First-principles data

We ran DFT (r2SCAN) on MgIn [#166] and found that its magnetic moment is 0.00 μB/atom. When CuReN2 [#187] is calculated with DFT (r2SCAN), the energy given off on taking up O2 is 4.28 eV per molecule and the mass that the first step takes up as O2 is 11.5 %. We ran DFT (r2SCAN) on NaBiCu2O4 [P4/nmm] and found that its formation energy is -1.09 eV/atom. We ran DFT (r2SCAN) on Hf2MnIrH2 [P21/m] (no spin) and found that its volume is 12.2 Å³/atom. When KIr2Si2 [#139] is calculated with DFT (r2SCAN), the bulk modulus is 60 GPa. When LiNi(PO4)F [#2] is calculated with DFT (r2SCAN), the magnetic moment is 0.00 μB/atom. When Mg2TiO4 [#62] is calculated with DFT (r2SCAN), the magnetic moment is 0.00 μB/atom. We ran r2SCAN+rVV10 on LaI [P-6m2] and found that its volume is 33.6 Å³/atom. When LaI (P63/mmc) is measured, the volume is 32.46 Å³/atom (diffraction). When GdMgAu5 [#119] is calculated with DFT (r2SCAN), the formation energy is -0.61 eV/atom. We ran DFT (PBE) on B2 FeAl and found that its density is 5.79 g/cm³, its energy above competing phases is -25 meV/atom, its cohesive energy is 4.49 eV/atom and its states at Fermi level is 1.08 per eV per atom. Experimentally, it has a density of 5.56 g/cm³. We ran DFT (PBE) on L10 TiRh and found that its shear modulus is 50 GPa and its Young's modulus is 138 GPa. We ran DFT (r2SCAN) on Li4Cr2Ti3O11 [C2/m] and found that its magnetic moment is 0.00 μB/atom. We ran DFT (PBE) on Cs2PtHg [Fm-3m] and found that its density is 6.98 g/cm³, its energy above competing phases is 132 meV/atom and its cohesive energy is 1.79 eV/atom. We ran PBEsol+DMFT at 600 K with U = 6.2 eV, paramagnetic on Mg4MnO5 [R-3m] (u: 6.2, double counting: following, kelvin: 600) and found that its paramagnet's gap by DMFT is 4.7 eV, its paramagnet's largest lasting local moment along one axis by DMFT is 4.8 μB and its largest instantaneous local moment along one axis by DMFT is 4.85 μB. We ran DFT (r2SCAN) on SrAg2Sn2 [I4/mmm] and found that its density is 6.99 g/cm³, its energy above competing phases is -13 meV/atom and its states at Fermi level is 0.31 per eV per atom. When SrTa2O6 [P4/mmm] (compare: structure) is calculated with PBE against the same structure, the energy in PBE above the lower structure in its try's report is 23 meV per atom.